DFT results

formula	space group	functional	calculated band gap [eV]	expt.
MnThTe₃	Cmcm	HSE06 hybrid DFT	0.68	-
Na2S	Pnma	HSEsol	3.21	-
GaAlSiO₄	P6₃	HSE06 hybrid DFT	4.92	-
Na₂ICl₃	P6₃/mmc	r2SCAN meta-GGA	1.57	-
MgSiF₆	R3̄	HSE06 hybrid DFT	10.11	-
calcite-type InBO₃	-	HSE06 hybrid DFT	4.70	band gap = 5.4 eV (powder)
Cs₃LiAu₄	Pmmn	HSE06 hybrid DFT	1.07	-
Li4(PO4)F	P21	DD-r²SCANH	11.04	-